Computed values

We ran r2SCAN meta-GGA on GaGeO3 (space group P-31m, no. 162) and found that its hole effective mass (harmonic mean over directions) is 0.868 m_e. We ran r2SCAN+SOC on an arsenic atom occupying a selenium lattice site (site 2 of 2) in SnCdCu2SSe3 (space group Cm, no. 8) (1 of 12 replaced) (remark: doubtful: it includes the strain energy of another functional's geometry) and found that its ΔE_sub is 1.13 eV. We ran DFT (PBEsol) on the CaSiN2(110) surface (space group I-42d, no. 122) (film 7.4 angstroms in thickness) and found that its calculated band gap is 2.69 eV. When bulk CaSiN2 (Pbca) is measured, the optical gap is 4.5 eV (at an unstated temperature, by diffuse reflectance). We ran r2SCAN-L on the ZnPd2Sc3(110) surface (space group P4/mmm, no. 123) (film 9.3 angstroms in thickness) and found that its N(E) within ~0.2 eV of E_F is 0.799 states/eV per atom. We ran HSE06 hybrid DFT on the Sn3Cu2Au(11-20) surface (space group R-3, no. 148) (film 3.6 angstroms in thickness) and found that its work function Φ is 4.38 eV. We ran HSE06 hybrid DFT on Rb4SSe (space group R-3m) and found that its calculated band gap is 2.73 eV. When a neutral indium-on-aluminum antisite (site 2 of 2) in ordered In0.625Al0.375N (space group Pm, no. 6) (supercell size: 32 atoms, reference: pure elements) is calculated with HSE06 hybrid DFT, the defect formation energy is 3.43 eV. When the Cu2PdPt(110) surface (space group Fm-3m, no. 225) (film 6.3 angstroms in thickness) is calculated with MGGAC, the work function Φ is 5.26 eV. We ran MACE-MPA-0 (machine-learned potential) on CoAg3Cu2 (space group C2/m) and found that its VRH shear modulus G is 31.52 GPa, its VRH-averaged elastic modulus E is 86.10 GPa, its polycrystalline Poisson's ratio ν (Hill average) is 0.366, its v_L (polycrystal) is 3.978 km s⁻¹, its aggregate shear-wave velocity V_S is 1.830 km s⁻¹ and its Debye temperature from elastic constants is 249.0 K. When the Al2Fe8Si(001) surface (space group C2/m, no. 12) (film 15.8 angstroms in thickness) is calculated with N12, the calculated band gap is 0.00 eV. We ran r2SCAN+D3(BJ) on a sheet of InSbTe3 (space group P2/m) (1 layer) (remark: doubtful) and found that its work function Φ is 5.28 eV. We ran PET-OMat-S (machine-learned potential) on Zn2MgHgTe4 (space group Pm, no. 6) and found that its cell volume per atom is 32.5 Å3/atom. We ran evGW0@PBEsol on a 2D sheet of ZnSnTe2 (space group P6_3mc, no. 186) (1-layer) and found that its calculated band gap is 2.31 eV. When a neutral Te vacancy (site 1 of 6) in HgZnTe2 (space group P1) (24-atom cell, from the pure elements) is calculated with MACE-MPA-0 (machine-learned potential), the defect formation energy is 1.47 eV. When a neutral gallium vacancy (site 3 of 6) in Al2Ga6P5As3 (space group Pm, no. 6) (supercell size: 32 atoms, reference: pure elements) is calculated with r2SCAN meta-GGA, the defect formation energy is 3.85 eV. When a hafnium atom occupying a lanthanum lattice site (8-fold site) in Bi3CuLa5 (space group P6_3/mcm, no. 193) (1 of 20 replaced) is calculated with DFT (PBEsol), the lattice parameter a is 9.656 Å, the c-axis length is 6.572 Å, the mean dopant-site bond length (CN = 8) is 3.292 Å and the volumetric strain based on volume per atom is -1.499 %.